NaPS₃ (P2₁/m), As replacing S (site 3 of 5), 1 in 24
functional: PBE0
theoretical widest gap near the Fermi level: 2.454 eV
theoretical gap between filled and empty levels: 2.454 eV
net spin moment of the cell: 1 μB
largest spin moment on one atom: 0.347 μB

Ga₂Al₃N₅ (R3m), neutral vacancy on the N sublattice (site 3 of 5), 40-atom cell
functional: DD-RSH-CAM
remark: doubtful: the k-mesh, or the interpolation on it, may be too coarse
theoretical widest gap near the Fermi level: 2.090 eV
net spin moment of the cell: 0.500 μB
largest spin moment on one atom: 0.072 μB
measured: Al0.6Ga0.4N (alloy, wurtzite, P63mc): band gap 4.72 eV (film, 295 K, optical transmission)

K3ScCl6 (R-3)
functional: TM
theoretical widest gap near the Fermi level: 4.391 eV
theoretical gap between filled and empty levels: 4.391 eV

stannite-type Cu₂CdSiTe₄
functional: DFT (LDA)
theoretical widest gap near the Fermi level: 0.234 eV
theoretical gap between filled and empty levels: 0.234 eV

zinc-blende InP (F-43m), Se substituting for In, 1 in 16
functional: DSH
theoretical widest gap near the Fermi level: 0.869 eV
theoretical gap between filled and empty levels: 0.000 eV
net spin moment of the cell: 1 μB
largest spin moment on one atom: 0.244 μB
measured: undoped InP (F-43m): band gap 1.35 eV (300 K)

elpasolite K₂LiAlH₆, Na replacing Li, 1 in 4
functional: WC
theoretical widest gap near the Fermi level: 2.281 eV
theoretical gap between filled and empty levels: 2.281 eV

epsilon-FeSi, Os replacing Fe, 1 in 16
functional: hybrid DFT (HSE06)
theoretical widest gap near the Fermi level: 1.402 eV
theoretical gap between filled and empty levels: 1.402 eV
measured: undoped FeSi (B20 (ε), P213): band gap 0.05 eV

InFeB₂O₆ (R3̄), Zn replacing In, 1 in 4
functional: vdW-DF
remark: not the ground state
theoretical widest gap near the Fermi level: 0.452 eV
theoretical gap between filled and empty levels: 0.000 eV

InAl₅P₄Sb₂ (P1)
functional: hybrid DFT (HSE06)
theoretical widest gap near the Fermi level: 1.220 eV
theoretical gap between filled and empty levels: 1.220 eV

HgO (P3221), Be substituting for Hg, 8.33% Be
functional: evGW0@r2SCAN
theoretical widest gap near the Fermi level: 2.389 eV
theoretical gap between filled and empty levels: 2.389 eV
measured: undoped HgO (montroydite, Pnma): band gap 1.9 eV

Ba₂SiSSe₃ (P2₁/m), P replacing Se (site 1 of 2), 16.7% P
functional: DFT (PBEsol)
theoretical widest gap near the Fermi level: 1.894 eV
theoretical gap between filled and empty levels: 0.000 eV

HgGa2S2Se2 (C2), Al substituting for Hg, 1 in 5
functional: DFT (PBEsol)
theoretical widest gap near the Fermi level: 1.239 eV
theoretical gap between filled and empty levels: 0.000 eV

Cd₅Zn₃Se₈ (Cm), neutral vacancy on the Se sublattice (site 8 of 8), 32-atom cell
functional: hybrid DFT (HSE06)
theoretical widest gap near the Fermi level: 1.782 eV
theoretical gap between filled and empty levels: 1.782 eV

SnSi₄C₅ (R3m), P replacing Si (site 1 of 4), 6.25% P
functional: GFN1-xTB (tight binding)
theoretical widest gap near the Fermi level: 1.591 eV
theoretical gap between filled and empty levels: 0.000 eV

Ba₃P₂O₈ (R3̄m)
functional: hybrid DFT (HSE06)
theoretical widest gap near the Fermi level: 6.990 eV
theoretical gap between filled and empty levels: 6.990 eV

Ag₆TeO₆ (R3̄)
functional: HISS
theoretical widest gap near the Fermi level: 1.854 eV
theoretical gap between filled and empty levels: 1.854 eV

Ba₂SrTi₃O₉ (Cmm2), neutral vacancy on the Ba sublattice, 30-atom cell
functional: hybrid DFT (HSE06)
theoretical widest gap near the Fermi level: 3.321 eV
theoretical gap between filled and empty levels: 0.000 eV

ScAg₃As₂O₈ (C2/m), S replacing O (site 1 of 3), 1 in 16
functional: hybrid DFT (HSE06)
theoretical widest gap near the Fermi level: 2.162 eV
theoretical gap between filled and empty levels: 2.162 eV

CdZn₃S₂Se₂ (Cm), Au replacing Cd, 1 in 4
functional: hybrid DFT (HSE06)
theoretical widest gap near the Fermi level: 2.053 eV

Mg₂OS (Pmmn), As replacing S, 1 in 8
functional: DFT (r2SCAN)
theoretical widest gap near the Fermi level: 2.535 eV
theoretical gap between filled and empty levels: 0.640 eV

monoclinic Pb₂CoTeO₆ (C2/m), Ni replacing Co, 1 in 4
functional: r2SCAN0
theoretical widest gap near the Fermi level: 4.193 eV
theoretical gap between filled and empty levels: 4.193 eV
net spin moment of the cell: 11 μB
largest spin moment on one atom: 2.734 μB

CaIrO3-type MgSiO₃
functional: DD-RSH-CAM
theoretical widest gap near the Fermi level: 9.235 eV
theoretical gap between filled and empty levels: 9.235 eV
measured: MgSiO3 (enstatite, Pbca): band gap 8.8 eV (300 K, normal-incidence specular reflectance)

Cd2ZnS2Te (P3m1), Hg substituting for Cd (next to 4 S), 1 in 8
functional: HISS
theoretical widest gap near the Fermi level: 0.779 eV
theoretical gap between filled and empty levels: 0.779 eV

CaAl₂O₄ (P2₁/m), Sc replacing Ca, 1 in 4
functional: hybrid DFT (HSE06)
theoretical widest gap near the Fermi level: 4.874 eV
theoretical gap between filled and empty levels: 1.732 eV
net spin moment of the cell: 1 μB
largest spin moment on one atom: 0.639 μB